| Compound | Space group | Case | Functional | Remark | Result | observed |
|---|---|---|---|---|---|---|
| Pb6S5Se | C2/m | +1.5% equibiaxial strain in (001) | r2SCAN | - | lattice constant a 18.80 Å; lattice constant b 4.313 Å; lattice constant c 8.418 Å; density 7.436 g/cm³; mean distance to the nearest neighbour 2.999 Å; shortest distance from Pb to its first shell of neighbours 2.970 Å | - |
| Si3Ge5 | P-43m | - | GW (G₀W₀@PBE) | - | theoretical smallest direct gap 0.974 eV | - |
| PbSiSn2 | Pmm2 | [010] axis strained uniaxially by +2.25% | PBE+D3 | - | theoretical band gap 0.00 eV | - |
| hafnium titanate (HfTiO4) | P-4m2 | under 20 GPa | HSE06 | - | theoretical smallest direct gap 4.033 eV | - |
| WSe3 | P4/mbm | +1.5% biaxial strain in the (001) plane, other dimensions held | HSE06@PBE | - | theoretical band gap 0.97 eV | - |
| yttrium fluoride (YF3) | P-3m1 | under 12 GPa | PET-MAD-S 1.6 (machine-learned potential) | - | volume 13.0 Å³/atom | YF3 (Pnma) at ambient pressure: volume 11.95 Å³/atom (diffraction) |
| GaInP2 | Cm | under 2 GPa | PBEsol | - | theoretical band gap 1.16 eV | GaInP2 (phase not stated) at ambient pressure: band gap 1.8 eV |
| rock-salt mercury telluride | - | - | optB88-vdW | - | formation energy -0.15 eV/atom | HgTe (F-43m): formation enthalpy -7.6 kcal/mol (298 K) |
| PtSi4Ti | Amm2 | - | rSCAN | doubtful: it includes the strain energy of another functional's geometry | formation energy -0.14 eV/atom | - |
| Cl6Cs2LiLu | R-3m | under uniaxial strain of +2.4% in the [11-20] direction, other dimensions fixed | LDA | - | hole mass (harmonic mean over directions) 1.621 m_e; energy relative to the unstrained cell 1.717 meV/atom; uniaxial stress, positive in tension 0.957 GPa | - |
| AlAs4In5N2 | Pmm2 | - | LAK | - | density of states within about 0.4 eV of the Fermi level 0.036 states/eV per atom | - |
| chromium tantalate (CrTaO4) | I4_1md | - | PBE+U | - | magnetic moment 0.50 μB/atom | - |